Calculated properties

tin(II) bromide iodide [Pnma] | r2SCAN+rVV10 | density 5.38 g/cm3 | signed distance to the hull of all other phases (positive above) 22 meV/atom | E_coh 2.80 eV/atom
EuNi4B [P6/mmm] | PBE | density 8.56 g/cm3 | signed distance to the hull of all other phases (positive above) -22 meV/atom | E_coh 4.87 eV/atom | electronic DOS g(EF) 1.16 per eV per atom
Rb2MoTeF5 [P1] | r2SCAN+U | cell volume per atom 23.2 Å3/atom
Zr2ZnGa2 [Fdd2] | r2SCAN | density 7.20 g/cm3 | signed distance to the hull of all other phases (positive above) 28 meV/atom | E_coh 4.30 eV/atom | electronic DOS g(EF) 0.61 per eV per atom
Na4AgBr5 [R-3m] | r2SCAN+rVV10 | net magnetization 0.00 μB per atom
Mn2CoPdN [P4/mmm] | r2SCAN | density 7.97 g/cm3 | signed distance to the hull of all other phases (positive above) 66 meV/atom | E_coh 4.40 eV/atom | electronic DOS g(EF) 0.26 per eV per atom
Sr7Co2O10 [Imm2] | r2SCAN (remark: the magnetic order is undecided) | highest magnetic moment on any atom 1.52 μ_B | magnetic polarization J 0.13 T | absolute spin polarisation at the Fermi level 53 % | energetic preference for ferromagnetism over the lowest-lying alternative ordering 0.0 meV per magnetic atom
Cs3Fe2Cl9 [R3m] | r2SCAN+rVV10 | highest magnetic moment on any atom 3.91 μ_B | magnetic polarization J 0.00 T | energetic preference for ferromagnetism over the lowest-lying alternative ordering -5 meV per magnetic atom; vs experimental value: Cs3Fe2Cl9 (hexagonal, P63/mmc): ordered moment = 4.23 μB (for Fe, 1.6 K, powder neutron diffraction)
LaNiPt4 [P6/mmm] | r2SCAN | net magnetization 0.19 μB per atom
CaFeOSe [Pnma] | r2SCAN | cell volume per atom 18.8 Å3/atom
NaMo3Se3 [P63/m] | r2SCAN | cell volume per atom 21.4 Å3/atom
MnMoO4F2 [P1] | r2SCAN+U | G 62.7 GPa | Young modulus 135 GPa
SrIrP [P-6m2] | r2SCAN+rVV10 | cell volume per atom 21.4 Å3/atom
AuMo3S6 [P-6m2] | r2SCAN+rVV10 | cell volume per atom 17.7 Å3/atom
Cs2Au2Se3 [C2/c] | r2SCAN+rVV10 (remark: the crystal is unstable) | −ΔE_rxn for O2 uptake 3.47 eV per molecule
RbCrHfF7 [Cmc2_1] | r2SCAN+U | formation energy per atom -3.51 eV/atom